Simulation summary

PW91 predicts that BaSrZr2O6 (Amm2) has a theoretical band gap of 3.22 eV. DFT-HSE06 predicts that trigonal AlGaNP (P3m1) (-1% (10-10) biaxial strain) (remark: doubtful: the step to a band edge, which was taken from another method's bands, may not hold here) has a theoretical band gap of 0.00 eV. DFT-PBEsol predicts that monoclinic ordered Ga0.125Al0.875P (Pm) (under uniaxial strain of +2% in the [010] direction) has a theoretical band gap of 1.45 eV. DFT (LDA) gives orthorhombic Cs2LiS4V (Fddd) (+2.4% strain along [010], no Poisson relaxation) a theoretical band gap of 1.49 eV. HSE06@PBE predicts that Si2GeO6 (C222) (at 5 GPa) has a theoretical band gap of 6.83 eV. PBE0@PBE predicts that trigonal Mo2Se6W (P3m1) (fixed WMo2S6 cell) has a theoretical band gap of 1.64 eV. SCAN predicts that InAlS3 (Cm) has a theoretical band gap of 1.95 eV. In the lab, unstrained MoWS4 (alloy, P63/mmc) shows a band gap of 1.4 eV (photoluminescence at ambient conditions). GFN1-xTB (tight binding) gives MoWS4 (P-6m2) (-2% biaxial strain in the (0001) plane) (remark: doubtful: it relaxed to a cell whose proportions differ from the given one's by over 8%) a theoretical band gap of 1.37 eV.